DFT results

In experiments on GeP (C2/m), the band gap is 0.9 eV. Within G0W0@r2SCAN, plus r2SCAN's shift by spin-orbit coupling, monoclinic GeP (space group C2/m, no. 12) (on the r2SCAN+rVV10 structure) is found to have a calculated least direct gap of 1.41 eV.